Calculated properties

Crystal & Symmetry & System & Theory & Remark & Result & measured \\
\hline
rock-salt MgSe(001) & No. 225 & 10.9 Å film & PW91 & - & conduction band minimum below the vacuum level 3.21 eV & - \\
rhombohedral Li2BiNbO6(11-20) & No. 148 & 10.3 Å film & MACE-MPA-0 (machine-learned potential) & - & surface energy σ 0.67 J m⁻² & - \\
alpha-SnO & No. 129 & - & PBE+D3(BJ) & - & formation energy per atom -1.35 eV atom⁻¹ & formation enthalpy = -285.8 kJ/mol (298 K, Barin thermochemical tables) \\
monoclinic Zn2As3I & No. 15 & - & HSE06@PBE & - & theoretical band-gap energy 1.59 eV & - \\
SnSiS2Se2 & C2 & under +3% of biaxial strain in the (001) plane ({110} on the underlying tetragonal axes) & GGA-PBEsol & - & lattice constant a 8.034 Å; b 9.732 Å; lattice constant c 5.696 Å & - \\
orthorhombic ZnCu2O3 & No. 59 & - & optB88-vdW & - & formation energy per atom -1.00 eV atom⁻¹ & - \\
Se5S & P1 & Sb substituting for Se (site 2 of 5), 4% Sb & rev-vdW-DF2 & doubtful & lattice constant a 4.103 Å & - \\
cubic CoTi & No. 221 & - & GGA-PBEsol & - & compression modulus 179 GPa & bulk modulus = 154 GPa \\
orthorhombic SnSiGe2 & No. 44 & - & PET-MAD-S 1.6 (machine-learned potential) & - & average volume per atom 25.0 Å^3/atom & - \\
KS & P-62m & - & GGA-PBE & - & lattice constant a 8.584 Å; lattice constant c 5.923 Å & a = 8.49, c = 5.84 Å (Na2O2 type, X-ray diffraction) \\
monoclinic WMo2AlN4(010) & No. 8 & 7.7 Å film & r2SCAN+SOC & doubtful: it includes the strain energy of another functional's geometry & surface energy σ 1.45 J m⁻² & - \\
LiSnSb & Cmc21 & (100) surface, 4.3 Å film & PET-OMat-S (machine-learned potential) & - & surface energy σ 0.33 J m⁻² & - \\